According to HSE03, ordered Sc0.5Al0.5N in P3m1 has a theoretical bandgap energy of 4.12 eV. Experimentally, Co (Fm-3m) has a bulk modulus of 187 GPa (fcc). According to revPBE, Co in Fm-3m has an incompressibility of 196 GPa. At the PBE level, MgO6Pb2Te in Fm-3m (+1% (001) biaxial strain, out-of-plane dimension fixed) shows a mean nearest-neighbour distance of 2.150 Å, a shortest Pb nearest-neighbour distance of 2.870 Å and a longest Pb–neighbour distance in the first coordination sphere of 2.884 Å. According to PBEsol, BInN2 in P3m1 has a cell volume per atom of 10.3 Å3/atom. At the LDA level, Sn3GeO4 in Cm (remark: doubtful: it includes the strain energy of another functional's geometry) shows a formation energy per atom of -1.21 eV per atom. According to PBEsol, O9Te2V2 in Fdd2 (+1.5% equibiaxial strain in (001)) has an E_strained − E_unstrained of 0.811 meV atom⁻¹ and a mean biaxial stress (tension positive) of 0.993 GPa. At the SevenNet-0 (machine-learned potential) level, Co2Fe2NiPt in P4mm (+1.2% equibiaxial strain in (001)) shows an E_strained − E_unstrained of 0.692 meV atom⁻¹ and a mean biaxial stress (tension positive) of 0.618 GPa. When Se (P21/c) is measured, the volume is 28.47 Å³/atom (173 K, diffraction). According to rev-vdW-DF2, elemental selenium in Pm-3m has a cell volume per atom of 22.4 Å3/atom.